First-principles data

crystal & symmetry & system & theory & remark & result & lab value \\
\hline
RuNiCu$_3$ & I4mm & - & MACE-MPA-0 (machine-learned potential) & - & K$_0$ 164 GPa & - \\
α-cristobalite SiO2 & P41212 & neutral Si vacancy, 24-atom cell, Si-rich & PET-OMat-S (machine-learned potential) & - & formation energy 15.88 eV & - \\
ordered W$_{0.5}$Mo$_{0.5}$Se$_2$ & Pmmn & sheet, 1 ML & hybrid DFT (HSE06) & - & theoretical direct band gap 2.052 eV & bulk W0.5Mo0.5Se2 (alloy, P63/mmc): smallest direct gap = 1.6 eV (80 K, reflectance) \\
ordered Si$_{0.25}$Ge$_{0.75}$ & P$\bar{4}$m2 & - & DFT-PBE & - & theoretical E$_{gap}$ 0.27 eV & - \\
SrCaTi$_2$O$_6$(100) surface & I$\bar{4}$2m & 8.1 Å thick layer & DFT-PBEsol & - & VBM depth below vacuum 6.21 eV & - \\
zinc-blende CdSe & F-43m & - & DFT-PBE & - & theoretical direct band gap 0.462 eV & band gap = 1.7 eV (zincblende, 300 K) \\
sodium yttrium oxide(11$\bar{2}$0) surface & R$\bar{3}$m & 6.8 Å thick layer & DFT-PBE & - & EA 1.64 eV & - \\
ordered Ta$_{0.25}$Nb$_{0.75}$P & C2 & - & DFT (LDA) & doubtful: it includes the strain energy of another functional's geometry & formation enthalpy -1.10 eV per atom & - \\
ordered Mo$_{0.5}$W$_{0.5}$O$_3$ & P4mm & substitutional niobium impurity at the molybdenum site (NbMo), 1 of 4 replaced & DFT-PBE & - & theoretical largest gap near E$_F$ 0.590 eV; theoretical E$_{gap}$ (HOMO-LUMO) 0.000 eV & - \\
hafnium trisulfide & P2$_1$/m & sheet, 3-layer-thick film & DFT (r2SCAN) & - & VBM depth below vacuum 6.20 eV & - \\
Al$_3$In$_2$BN$_6$ & P1 & - & DFT (r2SCAN) & - & reciprocal of the direction-averaged inverse hole effective mass 1.655 m_e & - \\
BaCaZr$_2$O$_6$ & I$\bar{4}$2m & - & DFT (LDA) & doubtful: it includes the strain energy of another functional's geometry & formation enthalpy -3.73 eV per atom & - \\
thallium hexachlorostannate(111) surface & Fm$\bar{3}$m & 5.9 Å thick layer & HSE06@PBE & - & theoretical E$_{gap}$ 3.91 eV & - \\
NaLaS2 & I41/amd & (110) surface, 8.1 Å film & HSE06@PBE & - & EA 1.71 eV & - \\
Nb$_2$CO(11$\bar{2}$0) surface & P$\bar{6}$m2 & 4.5 Å thick layer & DFT (LDA) & doubtful: it includes the strain energy of another functional's geometry & surface energy per unit area 3.04 J/m^2 & - \\
Si$_2$GeS$_6$ & C2 & - & DFT-PBEsol & - & formation enthalpy -0.46 eV per atom & - \\